Simulation summary

According to r2SCAN meta-GGA, Li₄Sn (R3̄m) has a max. atomic moment of 0.04 Bohr magnetons, a magnetic polarization J of 0.03 T and an absolute value of the spin polarization at EF of 36 %.

According to r2SCAN+rVV10, Mn₃Te₂Se₄ (P3m1) has a max. atomic moment of 3.47 Bohr magnetons, a magnetic polarization J of 0.53 T, an absolute value of the spin polarization at EF of 67 % and an energy change from FM to the most stable non-FM ordering of 13 meV per magnetic atom.

According to r2SCAN+U, LiCrB2O5 (P-1) has a max. atomic moment of 2.38 Bohr magnetons, a magnetic polarization J of 0.00 T and an energy change from FM to the most stable non-FM ordering of -3 meV per magnetic atom.

According to DFT (PBE), caesium manganese bromide (P6₃/mmc) has a max. atomic moment of 4.37 Bohr magnetons, a magnetic polarization J of 0.00 T and an energy change from FM to the most stable non-FM ordering of -50 meV per magnetic atom. In experiments on it, the ordered moment is 3.3 μB (for Mn, extrapolated to 0 K, by neutron scattering).

According to r2SCAN meta-GGA, Mn₂Fe₂RhZn (P4/nmm) has a max. atomic moment of 3.80 Bohr magnetons, a magnetic polarization J of 0.00 T, an absolute value of the spin polarization at EF of 0.0 % and an energy change from FM to the most stable non-FM ordering of -139 meV per magnetic atom.

At the r2SCAN+rVV10 level, K₂Ni₂Te₂F (I4/mmm) (remark: the magnetic order is undecided) shows a max. atomic moment of 1.22 Bohr magnetons, a magnetic polarization J of 0.00 T, an absolute value of the spin polarization at EF of 0.0 % and an energy change from FM to the most stable non-FM ordering of -1 meV per magnetic atom.

At the r2SCAN+rVV10 level, Fe₄Br₃F₅ (P1) shows a max. atomic moment of 3.42 Bohr magnetons, a magnetic polarization J of 0.00 T and an energy change from FM to the most stable non-FM ordering of -4 meV per magnetic atom.

According to r2SCAN meta-GGA, RbMn₂P₂ (I4/mmm) has a max. atomic moment of 3.48 Bohr magnetons, a magnetic polarization J of 0.00 T, an absolute value of the spin polarization at EF of 0.0 % and an energy change from FM to the most stable non-FM ordering of -278.1 meV per magnetic atom.

According to r2SCAN+U, SnV₂TcO₈ (C2/m) has a max. atomic moment of 1.62 Bohr magnetons, a magnetic polarization J of 0.45 T and an energy change from FM to the most stable non-FM ordering of 8 meV per magnetic atom.

According to r2SCAN meta-GGA, Y₂Co₉Ni₆Cu₂ (R3̄m) has a max. atomic moment of 1.89 Bohr magnetons, a magnetic polarization J of 0.87 T, an absolute value of the spin polarization at EF of 40 % and an energy change from FM to the most stable non-FM ordering of 121 meV per magnetic atom.

At the r2SCAN+U level, diiron trioxide (Cmc2₁) shows a max. atomic moment of 3.63 Bohr magnetons, a magnetic polarization J of 0.00 T and an energy change from FM to the most stable non-FM ordering of -333.9 meV per magnetic atom. As measured, Fe2O3 (α, R-3c) has an ordered moment of 4.9 μB (for Fe, 4.2 K). As measured, Fe2O3 (γ) has a saturation magnetisation of 0.52 T (298 K).

According to HSE06 hybrid DFT, Y₂Cr₂O₇ (I4₁/a) has a max. atomic moment of 1.72 Bohr magnetons, a magnetic polarization J of 0.38 T and an energy change from FM to the most stable non-FM ordering of 15 meV per magnetic atom.